Calculated properties

VSb$_2$S$_6$ in R3, No. 146 by r2SCAN+D3(BJ) → density 3.988 g cm⁻³, mean nearest-neighbour (NN) spacing 2.403 Å, unit-cell parameter a 6.197 Å, lattice constant c 18.29 Å, ⟨d⟩ from the Sb site to its 4 NNs 2.581 Å
SbAgSe2 in R-3m by DFT (r2SCAN) → density 6.746 g cm⁻³, mean nearest-neighbour (NN) spacing 2.869 Å, unit-cell parameter a 4.099 Å, lattice constant c 19.67 Å, ⟨d⟩ from the Sb site to its 6 NNs 2.898 Å; vs experiment: density = 6.6 g/cm³ (rhombohedral)
InSr in Cmcm, No. 63 by DFT (r2SCAN) → density 4.774 g cm⁻³, mean nearest-neighbour (NN) spacing 3.286 Å, unit-cell parameter a 4.381 Å, unit-cell edge length b 12.83 Å, lattice constant c 5.009 Å, shortest interatomic distance involving In 3.112 Å
Ca2Cu3AlSn4 in P-4m2 by DFT (r2SCAN) → density 5.962 g cm⁻³, mean nearest-neighbour (NN) spacing 2.754 Å, unit-cell parameter a 4.315 Å, lattice constant c 11.56 Å, mean distance between the Sn site and its first-shell neighbors 2.681 Å
CuSrO$_6$I in P$\bar{3}$1c, No. 163 by DFT (r2SCAN) → density 5.043 g cm⁻³, mean nearest-neighbour (NN) spacing 1.964 Å, unit-cell parameter a 5.145 Å, lattice constant c 10.75 Å
AuKF$_4$ in P4/mmm, No. 123 by DFT (r2SCAN) → density 4.524 g cm⁻³, mean nearest-neighbour (NN) spacing 2.237 Å, unit-cell parameter a 4.243 Å, lattice constant c 6.361 Å, ⟨d⟩ from the K site to its 8 NNs 3.231 Å; vs experiment: AuKF4 (KBrF4 type, I4/mcm): density = 5.07 g/cm³ (powder, X-ray density)
1T-TaSe$_2$ by r2SCAN+rVV10 → density 8.427 g cm⁻³, mean nearest-neighbour (NN) spacing 2.597 Å, unit-cell parameter a 3.493 Å, lattice constant c 6.320 Å, ⟨d⟩ from the Se site to its 3 NNs 2.597 Å; vs experiment: density = 8.569 g/cm³ (1T), a = 3.475, c = 6.278 Å (powder XRD)
PbH4O2Br2 in C2/m by DFT (PBEsol) → density 3.619 g cm⁻³, mean nearest-neighbour (NN) spacing 1.449 Å, lattice constant c 4.353 Å, angle β between the conventional lattice vectors a and c 112.8 deg, ⟨d⟩ from the Pb site to its 2 NNs 2.502 Å
ZnBe$_3$S$_2$Te$_2$ in P3m1, No. 156 by DFT (PBEsol) → density 4.401 g cm⁻³, mean nearest-neighbour (NN) spacing 2.256 Å, unit-cell parameter a 3.777 Å, lattice constant c 12.57 Å, ⟨d⟩ from the Be site to its 4 NNs 2.301 Å
CoOs$_3$V$_4$ in P4/mmm, No. 123 by DFT (PBEsol) → density 13.43 g cm⁻³, mean nearest-neighbour (NN) spacing 2.545 Å, unit-cell parameter a 2.988 Å, lattice constant c 11.54 Å, mean distance between the Os site and its first-shell neighbors 2.709 Å
Ti$_2$HfSe$_6$ in P$\bar{3}$1m, No. 162, P$\bar{3}$1m ordering, 33% unlike pairs by r2SCAN+D3(BJ) → density 6.019 g cm⁻³, mean nearest-neighbour (NN) spacing 2.572 Å, unit-cell parameter a 6.262 Å, lattice constant c 12.16 Å
W$_3$Ti$_2$O$_{12}$ in Pbcn, No. 60 by DFT (r2SCAN) → density 4.735 g cm⁻³, mean nearest-neighbour (NN) spacing 1.801 Å, unit-cell parameter a 13.14 Å, unit-cell edge length b 9.427 Å, lattice constant c 9.501 Å, ⟨d⟩ from the Ti site to its 6 NNs 2.000 Å
CdHg$_2$La in Fm$\bar{3}$m, No. 225 by DFT (PBEsol) → density 11.17 g cm⁻³, mean nearest-neighbour (NN) spacing 3.159 Å, unit-cell parameter a 7.294 Å, ⟨d⟩ from the Cd site to its 8 NNs 3.159 Å
NbTaSe in I4mm, No. 107 by r2SCAN+D3(BJ) → density 10.48 g cm⁻³, mean nearest-neighbour (NN) spacing 2.708 Å, unit-cell parameter a 4.772 Å, lattice constant c 19.64 Å
AuInSTe in R3m by DFT (r2SCAN) → density 6.643 g cm⁻³, unit-cell parameter a 4.434 Å, ⟨d⟩ from the Au site to its 4 NNs 2.675 Å
GeCu3O4 in Pc by DFT (PBEsol) → density 5.774 g cm⁻³, mean nearest-neighbour (NN) spacing 1.837 Å, unit-cell parameter a 5.375 Å, unit-cell edge length b 6.806 Å, lattice constant c 5.334 Å, angle β between the conventional lattice vectors a and c 105.3 deg
Sn$_8$PtNi in C222, No. 21 by DFT (r2SCAN) → density 8.550 g cm⁻³, mean nearest-neighbour (NN) spacing 2.723 Å, unit-cell parameter a 6.365 Å, unit-cell edge length b 11.54 Å, lattice constant c 6.365 Å, ⟨d⟩ from the Pt site to its 8 NNs 2.809 Å
AgH$_4$C$_2$N$_3$Se$_2$ in P2$_1$/c, No. 14 by rVV10 → density 3.361 g cm⁻³, mean nearest-neighbour (NN) spacing 1.349 Å, unit-cell parameter a 4.422 Å, unit-cell edge length b 17.21 Å, lattice constant c 9.332 Å, angle β between the conventional lattice vectors a and c 110.8 deg
Ga$_2$Mg$_5$La in Immm, No. 71 by DFT (PBEsol) → density 3.670 g cm⁻³, mean nearest-neighbour (NN) spacing 2.771 Å, unit-cell parameter a 4.329 Å, unit-cell edge length b 8.168 Å, lattice constant c 10.23 Å, ⟨d⟩ from the La site to its 4 NNs 3.192 Å
IrPt3 in Pm-3m by DFT (r2SCAN) → density 21.42 g cm⁻³, mean nearest-neighbour (NN) spacing 2.772 Å, unit-cell parameter a 3.921 Å, ⟨d⟩ from the Pt site to its 12 NNs 2.772 Å
Mn2InN in P63/mmc by DFT (PBEsol) (remark: not the ground state) → density 8.328 g cm⁻³, mean nearest-neighbour (NN) spacing 2.161 Å, unit-cell parameter a 2.938 Å, lattice constant c 12.74 Å, ⟨d⟩ from the Mn site to its 3 NNs 1.948 Å
rocksalt InN, (001) plane strained biaxially by -0.8% by DFT (PBEsol) → density 8.586 g cm⁻³, mean nearest-neighbour (NN) spacing 2.306 Å, minimum first-shell distance around In 2.306 Å, largest In–ligand distance in the first coordination shell 2.342 Å, lattice strain Δd/d$_0$ of the (001) planes 0.713 %; vs experiment: unstrained InN (wurtzite, P63mc): density = 6.78 g/cm³
Zn2NiO3 in P-3m1 by DFT (PBEsol) → density 6.942 g cm⁻³, mean nearest-neighbour (NN) spacing 2.109 Å, unit-cell parameter a 2.999 Å, lattice constant c 7.293 Å, ⟨d⟩ from the Zn site to its 6 NNs 2.128 Å
RuTiSi in P$\bar{6}$2m, No. 189 by DFT (r2SCAN) → density 6.900 g cm⁻³, mean nearest-neighbour (NN) spacing 2.489 Å, unit-cell parameter a 6.458 Å, lattice constant c 3.539 Å, ⟨d⟩ from the Ti site to its 11 NNs 2.773 Å
W<sub>2</sub>V<sub>2</sub>STe<sub>7</sub> in P3m1, No. 156 by r2SCAN+rVV10 → density 7.782 g cm⁻³, mean nearest-neighbour (NN) spacing 2.664 Å, unit-cell parameter a 3.517 Å, lattice constant c 27.79 Å, ⟨d⟩ from the V site to its 6 NNs 2.687 Å
Ga2Se2Te in R3m by r2SCAN+rVV10 → density 5.989 g cm⁻³, mean nearest-neighbour (NN) spacing 2.620 Å, unit-cell parameter a 3.766 Å, lattice constant c 28.78 Å, ⟨d⟩ from the Ga site to its 6 NNs 2.686 Å
ZnNi$_4$U in F$\bar{4}$3m, No. 216, (001) plane strained biaxially by +0.8% by DFT (r2SCAN) → density 11.34 g cm⁻³, mean nearest-neighbour (NN) spacing 2.514 Å, minimum first-shell distance around Ni 2.372 Å, largest Ni–ligand distance in the first coordination shell 2.444 Å, lattice strain Δd/d$_0$ of the (001) planes -0.921 %
W$_4$TaNbCN$_5$ in Pm, No. 6 by DFT (r2SCAN) → density 14.50 g cm⁻³, mean nearest-neighbour (NN) spacing 2.184 Å, unit-cell parameter a 5.021 Å, unit-cell edge length b 2.904 Å, lattice constant c 8.573 Å, angle β between the conventional lattice vectors a and c 90.08 deg
PbHfSe3 in Pm-3m by hybrid DFT (HSE06) → density 7.539 g cm⁻³, mean nearest-neighbour (NN) spacing 2.792 Å, unit-cell parameter a 5.157 Å, ⟨d⟩ from the Se site to its 2 NNs 2.578 Å
C6H14Fe2N4O4Se2 in P-1 by HSE06+D3 → density 2.200 g cm⁻³, mean nearest-neighbour (NN) spacing 1.198 Å, unit-cell parameter a 5.249 Å, unit-cell edge length b 7.440 Å, lattice constant c 9.437 Å, mean distance between the Se site and its first-shell neighbors 1.961 Å
GaNiCr$_4$C$_2$ in P$\bar{6}$m2, No. 187 by DFT (r2SCAN) → density 7.075 g cm⁻³, mean nearest-neighbour (NN) spacing 2.103 Å, unit-cell parameter a 2.825 Å, lattice constant c 12.24 Å, ⟨d⟩ from the Cr site to its 3 NNs 1.944 Å
Cd$_3$Be$_2$SSe$_4$ in I$\bar{4}$m2, No. 119 by DFT (PBEsol) → density 5.179 g cm⁻³, mean nearest-neighbour (NN) spacing 2.421 Å, unit-cell parameter a 3.917 Å, lattice constant c 29.39 Å, ⟨d⟩ from the Cd site to its 4 NNs 2.601 Å